r²SCAN+rVV10 gives a neutral I interstitial in Ca2PbI6 [P-31m] (27-atom cell, from the pure elements) (remark: doubtful) an E$_f$ of 1.5 eV.
HSE gives a neutral N-on-P antisite defect in tetragonal ordered Ga$_{1.5}$Al$_{1.5}$N$_2$P [No. 115] (supercell of 48 atoms) a calculated widest DOS gap near the Fermi level E$_F$ of 0.904 eV and a calculated energy gap between occupied and unoccupied states of 0.904 eV.
revTPSS gives a neutral Au interstitial in tetragonal Au$_2$Pt [No. 139] (supercell of 27 atoms) (remark: doubtful) a D(E) averaged from about 0.4 eV below to about 0.4 eV above E$_F$ of 0.573 states/eV per atom.
MS-PBEl predicts that monoclinic AgNCO [No. 11] has a calculated widest DOS gap near the Fermi level E$_F$ of 3.130 eV and a calculated energy gap between occupied and unoccupied states of 3.130 eV.
N12 predicts that rhombohedral ordered Ba$_{0.5}$Sr$_{0.5}$TiO$_3$ [No. 160] has an atomic volume of 12 A^3/atom.
LDA predicts that the monoclinic WSrBa$_2$O$_6$(010) surface [No. 12] (12.0 Å thin film) has an ionisation energy of 5.2 eV.
GGA-PBEsol predicts that the (100) surface of NbAs2 [C2/m] (8.1 Å film) has a calculated band gap E$_g$ of 0.0 eV. In experiments on bulk NbAs2 (C2/m), the band gap is 0 eV (a metal, no gap).
HISS gives the tetragonal Cu$_5$ZrSc$_4$(110) surface [No. 123] (9.0 Å thin film) a D(E) averaged from about 0.2 eV below to about 0.2 eV above E$_F$ of 0.709 states/eV per atom.
HSEsol predicts that the monoclinic Cu$_2$AgCa$_2$(010) surface [No. 15] (8.4 Å thin film) (remark: doubtful: it includes the strain energy of another functional's geometry) has a specific surface energy of 0.8 J/m².
HSE predicts that Zr substituting for Nb in orthorhombic WNbTiO$_8$ [No. 38] (1-in-4 replacement) (remark: doubtful: the cell isn't fully relaxed) has a D(E) averaged from about 0.4 eV below to about 0.4 eV above E$_F$ of 0.006 states/eV per atom, a net μ$_{spin}$ per cell of 5 μ_B and a largest local spin magnetic moment μ$_{spin}$ of 0.890 μ_B.
HSEsol gives the orthorhombic HgSr$_2$AsSb(110) surface [No. 36] (8.8 Å thin film) (remark: doubtful: it includes the strain energy of another functional's geometry) a specific surface energy of 0.8 J/m².
DD-r²SCANH gives trigonal AcLiSbH [No. 156] a calculated widest DOS gap near the Fermi level E$_F$ of 2.207 eV and a calculated energy gap between occupied and unoccupied states of 2.207 eV.
HSE predicts that the monoclinic AlGa$_2$P$_2$Sb(010) surface [No. 8] (6.0 Å thin film) has a calculated minimum vertical band gap of 1.087 eV.
HSE predicts that rhombohedral Al$_2$Y$_4$La [No. 166] has a calculated band gap E$_g$ of 0.0 eV.
HSEsol predicts that monoclinic Al$_3$Ga$_2$O$_8$ [No. 12] has a D(E) averaged from about 0.4 eV below to about 0.4 eV above E$_F$ of 0.282 states/eV per atom.
r²SCAN predicts that neutral H in an interstitial position in tetragonal WTi$_2$Ge$_2$ [No. 127] (30-atom supercell, referenced to the pure elements) has an E$_f$ of -0.3 eV.
LDA gives a neutral As vacancy (site 3 of 6) in trigonal Al$_2$InAs$_3$ [No. 156] (supercell of 36 atoms) (remark: doubtful) a net μ$_{spin}$ per cell of 0.227 μ_B and a largest local spin magnetic moment μ$_{spin}$ of 0.013 μ_B.
BEEF-vdW gives tetragonal GaCo$_3$Sc$_4$ [No. 123] a D(E) averaged from about 0.4 eV below to about 0.4 eV above E$_F$ of 0.505 states/eV per atom, a spin polarisation in the vicinity of the Fermi level of 17.60 % and a largest local spin magnetic moment μ$_{spin}$ of 0.594 μ_B.
HISS gives a sheet of Zr2TiS6 [C2/m] (1 layer) an ionisation energy of 7.2 eV.
BEEF-vdW predicts that Ti2Ag [I4/mmm] has a D(E) averaged from about 0.4 eV below to about 0.4 eV above E$_F$ of 0.856 states/eV per atom.
LDA gives Ca2Sr6NiPd [Amm2] an E$_{form}$ of -0.1 eV per atom.
r²SCAN gives the (100) surface of In5P3As2 [C2] (9.4 Å film) an average nearest-neighbor distance of 2.580 Å, a geometric slab thickness excluding atomic radii of 8.190 Å and a closest atom–atom distance of 2.398 Å.
r²SCAN predicts that Ni substituting for Pt in LiLaPtSn [F-43m] (1 in 8) has a substitution energy of 1.5 eV.
r²SCAN gives Ta2VFe [Fm-3m] a calculated band gap E$_g$ of 0.0 eV.
LDA gives a two-dimensional crystal of monoclinic ordered PtS$_{0.5}$Se$_{1.5}$ [No. 6] (1-layer) (remark: doubtful) an ionisation energy of 6.1 eV.
HSE06+D3 gives a two-dimensional crystal of rhombohedral NbS$_2$H [No. 160] (layer count 2) an ionisation energy of 6.8 eV.
HSE06+D3(BJ) gives monoclinic Pt$_3$SnSe$_8$ [No. 10] a calculated widest DOS gap near the Fermi level E$_F$ of 0.399 eV and a calculated energy gap between occupied and unoccupied states of 0.399 eV.
MS1 gives Ta substituting for Hf in hexagonal Zr$_3$Hf$_2$Sb$_3$ [No. 193] (1-in-8 replacement) (remark: doubtful: it includes the strain energy of another functional's geometry) a substitution energy of 0.9 eV.
MS1 predicts that trigonal niobium monosulfide (NbS) [No. 156] has a D(E) averaged from about 0.4 eV below to about 0.4 eV above E$_F$ of 0.589 states/eV per atom.
r²SCAN predicts that a neutral Pd vacancy (10-fold site) in tetragonal BiPd$_5$Mg [No. 123] (28-atom supercell, referenced to the pure elements) has an E$_f$ of 1.1 eV.
HSE predicts that Pt substituting for Co in A15 CoV$_3$ (1-in-8 replacement) has a D(E) averaged from about 0.4 eV below to about 0.4 eV above E$_F$ of 0.625 states/eV per atom.
vdW-DF3-opt2 gives Te substituting for S in tetragonal La$_2$SrS$_2$F$_4$ [No. 139] (1-in-8 replacement) (remark: doubtful: it includes the strain energy of another functional's geometry) a substitution energy of 2.2 eV.